Within r2SCAN, Sb4SeSTe4 (Pm, #6) is found to have an average volume per atom of 32.6 Å^3/atom.

Hf3ZrN4 (R-3m, #166) was studied in PBE, where its average volume per atom equals 11.8 Å^3/atom.

Within PET-OMAD-S (machine-learned potential), Cu2SnS3 (Cc, #9) is found to have an average volume per atom of 19.5 Å^3/atom. In experiments on Cu2SnS3 (Cc), the volume is 20.11 Å³/atom (diffraction).

Within LDA, CoNiSi4 (P4/mmm, #123) is found to have an average volume per atom of 12.5 Å^3/atom.

RuRhGa2 (Fm-3m) was studied in PBEsol, where its average volume per atom equals 13.3 Å^3/atom.

Ge2N2O (Cmc21, #36) was studied in PBE, where its average volume per atom equals 14.3 Å^3/atom. Measurements on it find a volume of 13.68 Å³/atom (diffraction).

GeSi3 (Pmc21, #26) was studied in PET-OMAD-S (machine-learned potential), where its average volume per atom equals 20.6 Å^3/atom.

Within PET-OMAD-S (machine-learned potential), LiGaS2 (R3m, #160) is found to have an average volume per atom of 19.6 Å^3/atom. Experiment gives LiGaS2 (Pna21) a volume of 20.01 Å³/atom (diffraction).